Computed values

- trigonal BiSbI6 (space group P312, no. 149): PBE+D3(BJ) calculated band gap 1.85 eV
- trigonal GaAlP2 (space group P3m1, no. 156), P-site Se (SeP) (next to 3 Al and 1 Ga), 2.78% Se doping: GGA-PBEsol length of lattice vector a 3.858 angstrom, cell parameter along the c axis 6.332 angstrom, avg. dopant–NN distance (4 neighbors) 2.519 angstrom, volumetric strain based on volume per atom 0.522 %
- zinc-blende cadmium oxide (110), 5.5 Å slab: RPBE+D3 ionization energy 5.42 eV
- WMoS4 (space group Pmmn), sheet, 1 layer: r2SCAN+D3(BJ) (remark: doubtful) orientationally averaged effective hole mass (harmonic average) 2.725 m0
- orthorhombic YAlGe (space group Cmcm, no. 63): GGA-PBEsol mean atomic volume 19.8 Å³ per atom; vs measured: volume = 20.31 Å³/atom (diffraction)
- monoclinic CuGaW2O8 (space group P2, no. 3), O-site N (NO) (site 3 of 4), 3.12% N doping: r²SCAN calculated widest DOS gap near the Fermi level EF 0.705 eV, calculated gap between the highest occupied and lowest unoccupied levels 0.000 eV
- tetragonal Cd2SeS (space group P-4m2, no. 115): GGA-PBE (remark: doubtful: it includes the strain energy of another functional's geometry) formation energy referenced to the F-43m phases of CdSe and CdS 5.910 meV/atom
- trigonal InAlN2 (space group P3m1, no. 156): GGA-PBEsol mean atomic volume 12.9 Å³ per atom
- monoclinic Sc3InAlN5 (010) (space group Cm, no. 8), 4.5 Å slab: GGA-PBEsol calculated band gap 1.79 eV
- monoclinic Ga2Al2SbAs3 (space group Cm, no. 8): DFT-LDA (remark: doubtful: it includes the strain energy of another functional's geometry) formation energy referenced to the Cm phases of GaAlSb2 and GaAlAs2 11.48 meV/atom
- GaAl3PAs3 (space group Cm), (010) surface, 10.0 Å film: GGA-PBE surface formation energy 0.71 J/m²
- orthorhombic tin monoxide (space group Pbcm, no. 57): rev-vdW-DF2 length of lattice vector a 5.872 angstrom, lattice parameter b 5.516 angstrom, cell parameter along the c axis 4.484 angstrom, D_calc 6.161 g cm⁻³, mean nearest-neighbour (NN) spacing 2.157 angstrom, average interlayer distance d 5.872 angstrom; vs measured: SnO (tP4, P4/nmm): density = 6.45 g/cm³
- orthorhombic Ti2SiGe (100) (space group Pmn21, no. 31), 3.7 Å slab: MACE-MPA-0 (machine-learned potential) surface formation energy 1.55 J/m²
- hexagonal Zr3Ti2Si3 (space group P63/mcm, no. 193), Ti-site W (WTi), 1 out of 8: GGA-PBEsol energy of substitution 0.63 eV
- tetragonal yttrium oxytelluride (space group I4/mmm, no. 139): GGA-PBEsol mean atomic volume 18.5 Å³ per atom
- trigonal CdHgZn2S4 (space group P3m1, no. 156): GGA-PBE Debye temperature ΘD from the average sound velocity 242.4 K